When C10H4Cl2N2S in P-1 (under 3 GPa pressure) is calculated with HSE06+D3, the volume per atom is 11 Å3/atom. Measurements on C10H4Cl2N2S (P-1) at ambient pressure find a volume of 13.25 Å³/atom (299 K, diffraction).
When IBr3 in P-1 (under 1 GPa pressure) is calculated with HSE06+D3, the distance from I to its farthest first-shell neighbor is 2.887 Å and the volume change is -12.20 %.
When C14H30Cl2N4O8 in P1 (under 3 GPa pressure) is calculated with M05-2X, the theoretical E_gap is 8.9 eV.
We ran revPBE0 on C3H5AuClN in P2_1/m and found that its theoretical E_gap is 5.6 eV.
We ran LDA on Hf4Si2CN in P-3m1 and found that its volume per atom is 14 Å3/atom.
When MgGeP2 in I-42d (at 1.5 GPa) is calculated with HSE06, the theoretical minimum direct band gap is 2.067 eV. Experimentally, MgGeP2 (sphalerite, F-43m) at ambient pressure has a band gap of 2.0 eV.
When TaSi3C4 in Amm2 is calculated with SevenNet-0 (machine-learned potential), the volume per atom is 11 Å3/atom.
When Na2Li2MgZnTe4 in Cm (+3.6% uniaxial strain along [010], other dimensions held) is calculated with PBE0, the theoretical E_gap is 2.5 eV.
When vanadium aluminum carbide MAX phase is calculated with SevenNet-l3i5 (machine-learned potential), the volume per atom is 12 Å3/atom.
When ordered Hf0.5Zr0.25Ti0.25O2 in C2/m is calculated with r2SCAN, the volume per atom is 12 Å3/atom.
We ran vdW-DF-C09 on WRuCu in I4mm (-1% isotropic strain within the (110) plane) and found that its DOS within ~0.2 eV of E_F is 0.941 states/eV per atom and its mean Fermi velocity ⟨v_F⟩ is 2.222 10⁵ m/s.
We ran SevenNet-0 (machine-learned potential) on MoSiC2 in P-4m2 (at 7.5 GPa) (remark: without LO-TO splitting) and found that its highest optical phonon frequency at Γ is 723 1/cm.
We ran r2SCAN on BaRhF6 (barium hexafluororhodate(IV)) in R-3m and found that its magnetic moment is 0.1 μB/atom.
When NbWMn2 in Fm-3m is calculated with optB86b-vdW, the DOS within ~0.2 eV of E_F is 1.040 states/eV per atom and the mean Fermi velocity ⟨v_F⟩ is 2.695 10⁵ m/s.
We ran r2SCAN on LaY2O4 in Cmcm (-0.75% isotropic strain within the (001) plane) and found that its volume per atom is 15 Å3/atom.
We ran HSEsol on C2H4N4 in P21/c (at 1 GPa) and found that its theoretical E_gap is 6.2 eV.
We ran HSE03+SOC on Nb2TaSiGe5 in C2 (+2.4% isotropic strain within the (001) plane) and found that its DOS within ~0.2 eV of E_F is 0.333 states/eV per atom.
When HfSn2SSe5 in P3m1 is calculated with r²SCAN+rVV10, the hole effective mass (harmonic mean over directions) is 0.541 m₀.
When Ru3Ir2Co7 in P3m1 is calculated with PET-OMat-S (machine-learned potential), the compression modulus is 210 GPa.
We ran HSE06 on Ti3C2O in C2/m and found that its theoretical E_gap is 0.0 eV.
We ran PBEsol on TiIn2AlO6 in R3 (+2% isotropic strain within the (0001) plane) and found that its DOS within ~0.2 eV of E_F is 0.350 states/eV per atom, its spin polarization near the Fermi level is 65.81 %, its maximum local spin moment is 0.465 Bohr magnetons, its E(ε) − E(0) is 9.033 meV/atom and its average of the two in-plane principal stresses (tension taken as positive) is 6.970 GPa.
When β-GaSe in P63/mmc (-1% uniaxial strain along [0001]) is calculated with SevenNet-0+D3(BJ) (machine-learned potential), the volume per atom is 25 Å3/atom. Measurements on unstrained GaSe (P63/mmc) find a volume of 24.24 Å³/atom (diffraction).
We ran PBEsol on Mg2SnO4 in C2/m (remark: doubtful) and found that its hole effective mass (harmonic mean over directions) is 2.880 m₀.
When BaSrHgGe in F-43m is calculated with HSE12, the theoretical E_gap is 0.3 eV.
We ran PET-OMat-S (machine-learned potential) on CoNi7Si2Ge2 in Pm (+2% isotropic strain within the (010) plane) and found that its E(ε) − E(0) is 6.015 meV/atom and its average of the two in-plane principal stresses (tension taken as positive) is 4.065 GPa.
When Mn23C6 in Fm-3m (under 1.5 GPa pressure) is calculated with SevenNet-l3i5 (machine-learned potential), the longitudinal sound velocity v_l (polycrystalline) is 6.877 km s⁻¹, the transverse acoustic velocity v_T in polycrystalline form is 3.275 km s⁻¹ and the Debye temperature from elastic wave velocities is 514.5 K.
When ordered Ga0.375Al0.625P0.875As0.125 in R3m is calculated with PBEsol, the hole effective mass (harmonic mean over directions) is 0.358 m₀.
When YbMn2Pb2 in I4/mmm is calculated with MACE-MPA-0 (machine-learned potential) (remark: not the ground state), the shear modulus (VRH average) is 9.30 GPa, the isotropic Young's modulus in the Voigt–Reuss–Hill (VRH) scheme is 26.25 GPa, the elastic stiffness c11 is 46.42 GPa, the elastic stiffness c12 is 45.44 GPa, the elastic stiffness c13 is 48.19 GPa and the elastic stiffness c33 is 104.0 GPa.
We ran r2SCAN on Ta6CP5 in Amm2 and found that its volume per atom is 17 Å3/atom.
We ran HSE06 on U2NiZnSn2 in P-6m2 (+2% isotropic strain within the (0001) plane) (remark: doubtful: the result may have an error that comes from the set-up or the analysis) and found that its maximum local spin moment is 2.396 Bohr magnetons.
When Be3Zn3SeTe5 in P3m1 is calculated with SCAN+rVV10, the hole effective mass (harmonic mean over directions) is 0.339 m₀.
When In5N3As2 in I4/mmm (under 3 GPa pressure) is calculated with PBEsol, the DOS within ~0.2 eV of E_F is 0.382 states/eV per atom.